DFT results

With MACE-MPA-0 (machine-learned potential), we obtain for Co5Ge2Si3 (C2/m, No. 12) (+1.5% (001) biaxial strain) an atomic volume of 11.4 Å3/atom.

Calculations on PtNi3Si4 (platinum nickel silicide) (R3, No. 146) with DFT-PBEsol yield an atomic volume of 12.0 Å3/atom.

Calculations on In3PAsSb (Cm, No. 8) with DFT-r2SCAN yield an atomic volume of 29.6 Å3/atom.

Calculations on PdSi (P213) with DFT-PBEsol yield an atomic volume of 14.1 Å3/atom. In experiments on PdSi (Pnma), the volume is 14.65 Å³/atom (diffraction).